Computed values

trigonal GeSi5 in #156, germanium-site gallium (site 2 of 2), 1 in 6
functional: PBE
lattice constant a: 3.874 Å
lattice constant c: 19.27 Å
average of the 4 shortest interatomic distances from the doping site: 2.397 Å
change in cell volume per atom: 0.022 %

rhombohedral ordered PdSe0.75S1.25 in #146
functional: r²SCAN
lattice constant a: 8.575 Å
lattice constant c: 10.43 Å

AlB2-type vanadium diboride
functional: PBE
lattice constant a: 2.994 Å
lattice constant c: 3.027 Å
mass per unit volume: 5.127 g/cm^3
nearest-neighbor distance averaged over all atoms: 1.918 Å
minimum interatomic distance: 1.729 Å
observed: a = 2.997, c = 3.056 Å (powder, 300 K, X-ray diffraction), density = 5.1 g/cm³ (hexagonal, X-ray)

PtMoTe4 in P-6m2
functional: rev-vdW-DF2
lattice constant a: 3.648 Å
lattice constant c: 13.27 Å

LiAgF2 in Pmn21
functional: PBE
lattice constant a: 3.133 Å
lattice parameter b: 6.800 Å
lattice constant c: 5.081 Å
mass per unit volume: 4.688 g/cm^3
nearest-neighbor distance averaged over all atoms: 1.985 Å
minimum interatomic distance: 1.869 Å

hexagonal Co2PBr in #187
functional: PBEsol
lattice constant a: 3.204 Å
lattice constant c: 6.185 Å
mass per unit volume: 6.907 g/cm^3
nearest-neighbor distance averaged over all atoms: 2.316 Å
minimum interatomic distance: 2.206 Å

tetragonal HfNi2Si2 in #139, nickel-site cobalt, 1 in 10
functional: PBEsol
lattice constant a: 3.709 Å
lattice constant c: 9.599 Å
average of the 4 shortest interatomic distances from the doping site: 2.230 Å
change in cell volume per atom: -0.121 %

monoclinic ordered InTe0.5Se0.5 in #8
functional: PBE+D3(BJ)
lattice constant a: 21.68 Å
lattice parameter b: 4.185 Å
lattice constant c: 8.871 Å
mass per unit volume: 5.593 g/cm^3
nearest-neighbor distance averaged over all atoms: 2.729 Å
cell angle beta (conventional cell): 105.1 °

orthorhombic sodium metasilicate in #36
functional: PBEsol
lattice constant a: 10.56 Å
lattice parameter b: 6.109 Å
lattice constant c: 4.824 Å
observed: a = 10.43, b = 6.02, c = 4.81 Å (diffraction, on the paper's own axes)

trigonal InGa2As2Bi in #156
functional: PBE
lattice constant a: 4.273 Å
lattice constant c: 10.94 Å

orthorhombic In2AlP2As in #44
functional: r²SCAN
lattice constant a: 4.123 Å
lattice parameter b: 12.31 Å
lattice constant c: 5.828 Å

orthorhombic HfSnO4 in #65
functional: LDA
lattice constant a: 6.722 Å
lattice parameter b: 6.773 Å
lattice constant c: 3.176 Å
mass per unit volume: 8.298 g/cm^3
nearest-neighbor distance averaged over all atoms: 2.058 Å
mean separation ⟨d⟩ between tin and its 6 closest neighbors: 2.062 Å

rhombohedral CaNiH3 in #166
functional: PBEsol
lattice constant a: 4.922 Å
lattice constant c: 6.026 Å

orthorhombic TaVN2 in #25
functional: PBE
lattice constant a: 2.791 Å
lattice parameter b: 2.872 Å
lattice constant c: 4.927 Å
mass per unit volume: 10.92 g/cm^3
nearest-neighbor distance averaged over all atoms: 2.148 Å
mean separation ⟨d⟩ between nitrogen and its 6 closest neighbors: 2.162 Å

hexagonal TiSiC2 in #186, silicon-site antimony, 25% Sb
functional: PBE
lattice constant a: 3.283 Å
lattice constant c: 10.79 Å
average of the 4 shortest interatomic distances from the doping site: 2.160 Å
change in cell volume per atom: 6.519 %

monoclinic Zr6CN5 in #10
functional: PBEsol
lattice constant a: 4.565 Å
lattice parameter b: 4.580 Å
lattice constant c: 7.237 Å

cobalt triantimonide skutterudite, cobalt-site ruthenium, 1 in 8
functional: r²SCAN
lattice constant a: 9.092 Å
average of the 6 shortest interatomic distances from the doping site: 2.591 Å
change in cell volume per atom: 1.333 %

trigonal Mo4SSe3Te4 in #156
functional: r2SCAN+rVV10
lattice constant a: 3.402 Å
lattice constant c: 27.08 Å

cubic KTO, oxygen-site fluorine, 1 in 21
functional: r²SCAN
lattice constant a: 4.001 Å
average of the 2 shortest interatomic distances from the doping site: 2.205 Å
change in cell volume per atom: 0.808 %

trigonal Ga3Al3PAs5 in #156, arsenic-site silicon (site 5 of 5), 1 in 20
functional: LDA
lattice constant a: 3.954 Å
lattice constant c: 19.38 Å
average of the 4 shortest interatomic distances from the doping site: 2.368 Å
change in cell volume per atom: -0.127 %

LaBiFe2O6 in R3, Ti substituting for Fe (site 2 of 2), 12.5% Ti
functional: PBEsol
lattice constant a: 5.472 Å
lattice constant c: 13.33 Å
average of the 6 shortest interatomic distances from the doping site: 1.950 Å
change in cell volume per atom: 1.878 %

orthorhombic ordered Sn0.5Ge0.5 in #69, germanium-site zinc, under +3% of biaxial strain in the (001) plane, 6.25% Zn
functional: PBE
lattice constant a: 5.647 Å
lattice parameter b: 6.284 Å
lattice constant c: 11.08 Å
average of the 5 shortest interatomic distances from the doping site: 2.848 Å
change in cell volume per atom: -0.277 %

rhombohedral ordered Si0.5Ge0.25Sn0.25 in #160, tin-site bismuth, 1 in 7
functional: PBEsol
lattice constant a: 4.074 Å
lattice constant c: 20.14 Å
average of the 4 shortest interatomic distances from the doping site: 2.684 Å
change in cell volume per atom: 0.727 %

MoN in P63/mmc, Sn substituting for Mo (site 2 of 2), 1 in 16
functional: PBE
lattice constant a: 2.869 Å
lattice constant c: 11.62 Å
average of the 6 shortest interatomic distances from the doping site: 2.396 Å
change in cell volume per atom: 2.477 %

triclinic ordered Ga0.5Al0.5Bi in #1
functional: PBE
lattice constant a: 4.551 Å
lattice parameter b: 7.476 Å
lattice constant c: 12.01 Å

palladium, film with its surfaces parallel to the (111) planes, about 11 Å thick
functional: PBEsol
lattice constant a: 2.745 Å
nearest-neighbor distance averaged over all atoms: 2.732 Å
separation of the outermost nuclei along the surface normal: 8.908 Å

trigonal Mg3Se2Te in #164
functional: PBEsol
lattice constant a: 3.964 Å
lattice constant c: 9.710 Å

trigonal tellurium in #152, substitutional bismuth, 1 in 27
functional: PBE
remark: doubtful: the k-mesh, or the interpolation on it, may be too coarse
lattice constant a: 4.572 Å
lattice constant c: 5.859 Å
average of the 2 shortest interatomic distances from the doping site: 2.993 Å
change in cell volume per atom: -1.340 %

Ge3Si3N8 in P-6, Ga substituting for Ge, 1 in 6
functional: PBEsol
lattice constant a: 7.860 Å
lattice constant c: 2.995 Å
average of the 4 shortest interatomic distances from the doping site: 1.882 Å
change in cell volume per atom: 0.900 %

monoclinic NbMoPt4Si6 in #6, platinum-site cobalt (site 3 of 4), 1 in 8
functional: PBEsol
lattice constant a: 5.438 Å
lattice parameter b: 3.505 Å
lattice constant c: 9.180 Å
average of the 5 shortest interatomic distances from the doping site: 2.349 Å
change in cell volume per atom: -1.428 %

Ge3Si3P4As2, arsenic-site tin (next to 2 Ge and 1 Si) in a sheet, 1 in 6
functional: PBEsol
lattice constant a: 3.558 Å
lattice parameter b: 21.15 Å
separation of the outermost nuclei along the surface normal: 5.532 Å
average of the 3 shortest interatomic distances from the doping site: 2.710 Å
relative change in area per atom: -0.468 %

alpha-tellurium dioxide, oxygen-site fluorine, 1 in 16
functional: PBE
lattice constant a: 5.006 Å
lattice constant c: 7.798 Å
⟨d_NN⟩ at the dopant site: 2.102 Å
change in cell volume per atom: 3.389 %